Sr2ZnSb2 [Ibam, orthorhombic] by MACE-MPA-0 (machine-learned potential) → volume 32.5 Å³/atom
CrPt6Cu [Fm-3m, cubic], neutral vacancy on the Cu sublattice, 32-atom supercell, elemental reference states by PBEsol → formation energy 1.09 eV
La2Pt3AgSi4 [P-4m2], neutral Si vacancy (site 1 of 3), 40-atom cell by HSE06 → density of states within about 0.4 eV of the Fermi level 0.366 states/eV per atom
Sr2ZnO3(001) surface [C2/c, monoclinic], t_film = 17.7 Å by PBEsol → electron affinity 2.34 eV
PdAu2 [R-3m], (11-20) surface, 5.7 Å film by r2SCAN → surface energy 1.31 J/m2
TaWMo2 [Immm] by TM → density of states within about 0.2 eV of the Fermi level 0.410 states/eV per atom, mean Fermi velocity 7.471 10⁵ m/s
Ta3Fe [Pm-3n, cubic], substitutional W on the Ta site, 1 out of 24 by PBEsol → density of states within about 0.4 eV of the Fermi level 0.729 states/eV per atom
Ru2GeSi [P21, monoclinic] by LDA → calculated smallest direct gap 0.293 eV; vs lab value: RuSi0.5Ge0.5 (alloy, P213): band gap = 0.2 eV (electrical transport)